DFT results

rock-salt InN (space group Fm-3m), +1.6% biaxial strain in the (001) plane / DFT (PBEsol) (remark: without LO-TO splitting) / top optical phonon 331 cm⁻¹ [lab value: InN (F-43m): highest zone-centre phonon = 457 cm⁻¹ (film, Raman scattering)]
Pb2SnTiO6 (space group Pmm2) / r2SCAN meta-GGA (remark: without LO-TO splitting) / top optical phonon 722 cm⁻¹
MgZnO2 (space group P4/mmm), +1.5% biaxial strain in the (001) plane / vdW-DF-cx (remark: without LO-TO splitting) / top optical phonon 522 cm⁻¹
zinc-blende GaSb (space group F-43m), +1.6% uniaxial strain along [001], other dimensions held / PBE+D3 (remark: without LO-TO splitting) / top optical phonon 211 cm⁻¹ [lab value: unstrained GaSb (zinc blende, F-43m): highest zone-centre phonon = 225.6 cm⁻¹ (Raman scattering)]